DFT results

Within MACE-MPA-0 (machine-learned potential), Pd₅AuBi₄ in Immm, #71 is found to have a mean atomic volume of 21.7 Å³ per atom. Ni₃Al (trinickel aluminide) in Cmmm, #65 was studied in WC, where its density of states within about 0.2 eV of the Fermi energy equals 0.895 states/eV per atom. Mg₂Si (magnesium silicide) in Fm3̄m, #225 was studied in PET-OMAD-S (machine-learned potential), where its mean atomic volume equals 21.1 Å³ per atom. Experiment gives it a volume of 21.22 Å³/atom (diffraction). CoNi₇B₄ in Amm2, #38 was studied in SevenNet-0 (machine-learned potential), where its K0 equals 233 GPa. CrSbF6 in R-3 was studied in PBEsol+U, where its largest local spin magnetic moment μ_spin equals 2.821 Bohr magnetons. thortveitite-type indium germanate was studied in PBEsol, where its mean atomic volume equals 13.1 Å³ per atom. Experiment gives it a volume of 12.73 Å³/atom (300 K, diffraction). Within r²SCAN, Pd5Cu3 in C2/m is found to have a density of states within about 0.4 eV of the Fermi energy of 1.144 states/eV per atom and an energy relative to the P4/mmm phase of 74.05 meV atom⁻¹. Within HSE06, LaPtSn₂Si in I4mm, #107 is found to have a lowest zone-center optical phonon frequency (negative if imaginary) of 69.50 cm^-1.